Simulation summary

| Formula | Symmetry | System | experimental value | Method | Calculated band gap [eV] |
|---|---|---|---|---|---|
| NbMo<sub>2</sub>N<sub>3</sub> | P-6m2, no. 187 | +0.5% biaxial strain in the (10-10) plane | - | r2SCAN | 0.00 |
| Sr<sub>6</sub>CN<sub>2</sub>Te | P4/mmm, no. 123 | at 4 GPa | - | HSE06@PBE | 0.78 |
| In<sub>5</sub>Sn | C2/m, no. 12 | +1.5% biaxial strain in the (010) plane | - | PBE+D3 | 0.00 |
| RbAu3Se2 | P-3m1 | +2.4% biaxial strain in the (0001) plane | - | GW (G₀W₀@PBE) | 1.86 |
| InGa<sub>3</sub>Al<sub>2</sub>N<sub>6</sub> | Cm, no. 8 | +2% uniaxial strain along [010], other dimensions held | - | HSE06@PBE | 2.95 |
| TlSrLaWO<sub>6</sub> | F-43m, no. 216 | on the lattice of KSrLaWO6 | - | HSE06@PBE | 3.55 |
| hexagonal K<sub>3</sub>Sb | - | - | band gap = 1.1 eV (hexagonal, Na3As type, n-type) | HSE06@PBE | 0.90 |
| Nb<sub>3</sub>Mo<sub>3</sub>PtAl | Pmm2, no. 25 | -3% uniaxial strain along [100] | - | rSCAN | 0.00 |
| beta-SnF<sub>2</sub> | P2<sub>1</sub>2<sub>1</sub>2<sub>1</sub>, no. 19 | - | - | rev-vdW-DF2 | 3.40 |
| cubic Ba<sub>2</sub>BiTaO<sub>6</sub> | - | -1.5% uniaxial strain along [001] | Ba2BiTaO6 (R-3): band gap = 3.2 eV (film, 40 nm, optical absorption) | HSE06@PBE | 3.80 |
| ScBiFe2O6 | R3 | spins ferromagnetic | - | MS2 | 0.00 |
| YIn<sub>2</sub>N<sub>3</sub> | C2/c, no. 15 | - | - | PBE0@PBE | 2.40 |
| K2NaInAs2 | Ibam | on the lattice of K2NaGaAs2 | - | HSE06@PBE | 1.43 |
| PdNi7Si8 | Cm | -3% biaxial strain in the (001) plane | - | PW91 | 0.00 |
| Li<sub>2</sub>GeS<sub>3</sub> | Cc, no. 9 | +3.38% shear strain between [001] and [010] | - | SCAN | 2.65 |
| CdZnSc4O8 | F-43m | +3% shear strain between [110] and [001] | - | PBEsol | 2.91 |